DFT results

PET-OMat-S (machine-learned potential) run on Sn2GeSi (space group P-4m2, No. 115), biaxially strained by -1.5% in the (001) plane finished: mean atomic volume = 28.5 Å^3/atom
PBE run on VMoC (space group P3m1, No. 156), biaxially strained by +0.5% in the (11-20) plane finished: mean atomic volume = 11.8 Å^3/atom
MACE-MPA-0 (machine-learned potential) run on OsPAs (space group Pmn21), at 8 GPa finished: mean atomic volume = 15.4 Å^3/atom
PBEsol run on BaCaNb2O6 (space group P4/mmm, No. 123) finished: mean atomic volume = 13.1 Å^3/atom
EAM (force field) run on Cu (space group I4/mmm, No. 139) finished: mean atomic volume = 11.8 Å^3/atom; vs lab value: Cu (Fm-3m): volume = 11.81 Å³/atom (diffraction)
PBE run on In2AlBi3 (space group P3m1, No. 156) finished: mean atomic volume = 37.5 Å^3/atom
LDA run on Ge5Si2C (space group P3m1) finished: mean atomic volume = 18.6 Å^3/atom
PBE+D3(BJ) run on HfTiI8 (space group P2, No. 3) finished: mean atomic volume = 38.1 Å^3/atom
PBE run on ZrWGe (space group P3m1, No. 156) finished: mean atomic volume = 18.9 Å^3/atom
rev-vdW-DF2 run on SbNbS4 (space group P-6m2) finished: mean atomic volume = 21.0 Å^3/atom
PBEsol run on AuAl2Bi2 (space group C2/c), -1% uniaxial strain along [001] finished: mean atomic volume = 23.3 Å^3/atom
PBE+D3(BJ) run on Ge3SiC4 (space group P3m1, No. 156) finished: mean atomic volume = 16.0 Å^3/atom
r²SCAN run on MgZnO2 (space group P4/mmm, No. 123) finished: mean atomic volume = 9.5 Å^3/atom
PET-MAD-S 1.6 (machine-learned potential) run on AlSbP2Br2 (space group P2/m, No. 10), at p = 3 GPa finished: mean atomic volume = 22.6 Å^3/atom
PET-OMAD-S (machine-learned potential) run on Pt10PbSnSi2 (space group Pmmm, No. 47) finished: mean atomic volume = 15.9 Å^3/atom
PBEsol run on B1 MgSe finished: mean atomic volume = 20.3 Å^3/atom